Computed values

Rb2VMnF6 (space group Fm-3m) was studied in M06, where its theoretical band gap E_g equals 4.1 eV. Mg₅Y (space group P4/mmm) was studied in r2SCAN meta-GGA, where its ρ_0λ along c equals 22.36 10⁻¹⁶ Ω m². Within DFT (PBEsol), Mg₂Zn₂SSe₃ (space group P3m1) (uniaxial [11-20] strain of -2%) is found to have an ε_s of 9. Within PET-OMAD-S (machine-learned potential), SnGe5SiC (space group Pm) is found to have a B_0 of 78 GPa. In experiments on VNi3 (I4/mmm), the volume is 11.31 Å³/atom (diffraction). Within r2SCAN+rVV10, L12 VNi₃ (space group Pm-3m) is found to have a volume of 11 Å^3/atom. CaMgAgY (space group F-43m) (uniaxial [110] strain of +2.4%) was studied in rMS-RPBEl, where its volume equals 28 Å^3/atom. CuSn₂ (space group Pnnm) (in the unit cell of AuSn₂) was studied in r2SCAN meta-GGA, where its DOS within ~0.2 eV of E_F equals 0.462 states/eV per atom. Within PBEsol+D3, LiCa₂SbO (space group P4/mmm) is found to have a lowest optical-branch frequency at the BZ center (negative for an imaginary mode) of 125.5 1/cm. HfNb₃CN₃ (space group P3m1) was studied in SevenNet-l3i5 (machine-learned potential), where its lowest optical-branch frequency at the BZ center (negative for an imaginary mode) equals 91.16 1/cm. Cu₂IrHg (space group P4/mmm) (in the unit cell of Cu₂IrZn) was studied in r2SCAN meta-GGA, where its nearest-neighbor distance averaged over all atoms equals 2.586 Å and its average Hg-site bond length (12 nearest neighbors) equals 2.613 Å. CaPd₃B (space group P4mm) was studied in optPBE-vdW, where its formation energy equals -0.6 eV/atom. AlB₆N₄P₃ (space group R3m) was studied in r2SCAN meta-GGA, where its cell length a equals 2.947 Å, its cell parameter along the c axis equals 50.82 Å, its D_calc equals 3.139 g cm⁻³, its nearest-neighbor distance averaged over all atoms equals 1.675 Å, its shortest bond length from B to its first coordination sphere equals 1.530 Å and its distance from B to its farthest first-shell neighbor equals 1.955 Å.